Calculated properties

formula, space group, system, theory, remark, highest-frequency Γ mode without LO–TO splitting [1/cm], experiment
AuScSSe, R3m, -, SevenNet-l3i5 (machine-learned potential), doubtful: it relaxed to a cell whose proportions differ from the given one's by over 8%; without LO-TO splitting, 250, -
WTa₂C₃, "I4/mmm, no. 139", -, PET-OMat-S (machine-learned potential), without LO-TO splitting, 658, -
Al₂SeS, "R3m, no. 160", -, PBE+D3(BJ), without LO-TO splitting, 477, -
ZnCa₂As₂, "I4/mmm, no. 139", -, PBE+D3(BJ), without LO-TO splitting, 331, -
SnHfGe₂O₈, "Cmm2, no. 35", -, PBEsol, without LO-TO splitting, 804, -
ZnGaInO₄, "R3m, no. 160", -, SevenNet-l3i5 (machine-learned potential), without LO-TO splitting, 600, -
Hf₂PbSrO₆, "P4/mmm, no. 123", -, MACE-MPA-0 (machine-learned potential), without LO-TO splitting, 769, -
Ge, -, -, LDA, without LO-TO splitting, 290, highest zone-centre phonon = 301 cm⁻¹ (Raman spectroscopy)
InGaPAs, R3m, "+1% biaxial strain in the (0001) plane, other dimensions held", PBE, without LO-TO splitting, 318, -
hcp Cu, -, (0001) in-plane biaxial strain of -2%, GFN1-xTB (tight binding), without LO-TO splitting, 141, -
Zr₄CSb₄, "I4/mmm, no. 139", -, PET-OMAD-S (machine-learned potential), without LO-TO splitting, 352, -
Al₂GaSb₃, "I4̄m2, no. 119", -, LDA, without LO-TO splitting, 343, -
CuAgO, "Cmme, no. 67", [001] axis strained uniaxially by +3.6%, PBE+D3, without LO-TO splitting, 642, -
ZnCuZr₆, "Pm3̄, no. 200", -, SevenNet-0 (machine-learned potential), without LO-TO splitting, 183, -
theta-TaN, -, [11̄00] axis strained uniaxially by +2.4%, PBEsol, without LO-TO splitting, 543, -
In₉ScLa₂, "P3̄m1, no. 164", -, SevenNet-l3i5 (machine-learned potential), without LO-TO splitting, 124, -
Sn₂GeSi, "P4̄m2, no. 115", "ε_biax = +1% in the (001) plane, all other strains zero", PBEsol, without LO-TO splitting, 324, -
AlScIn₂N₄, "P3m1, no. 156", -, PET-MAD-S 1.6 (machine-learned potential), without LO-TO splitting, 765, -
AuCu3-type Sn₃La, -, [001] axis strained uniaxially by +2.25%, PET-MAD-S 1.6 (machine-learned potential), without LO-TO splitting, 127, -
V₄Mn₃SrO₁₂, "Im3̄, no. 204", -, MACE-MPA-0 (machine-learned potential), without LO-TO splitting, 418, -
HfSb, "Pm3̄m, no. 221", -, PBE, without LO-TO splitting, 126, -
rock-salt MnO, "Fm3̄m, no. 225", -, rigid-ion Morse (force field), not the ground state; without LO-TO splitting, 305, "highest zone-centre phonon = 267 cm⁻¹ (295 K, infrared reflectivity)"
WS₃, "Pm3̄m, no. 221", (111) in-plane biaxial strain of -2.4%, PET-OMAD-S (machine-learned potential), without LO-TO splitting, 430, -
NiRu₃Si₈, "R3̄m, no. 166", -, PET-OMat-S (machine-learned potential), without LO-TO splitting, 336, -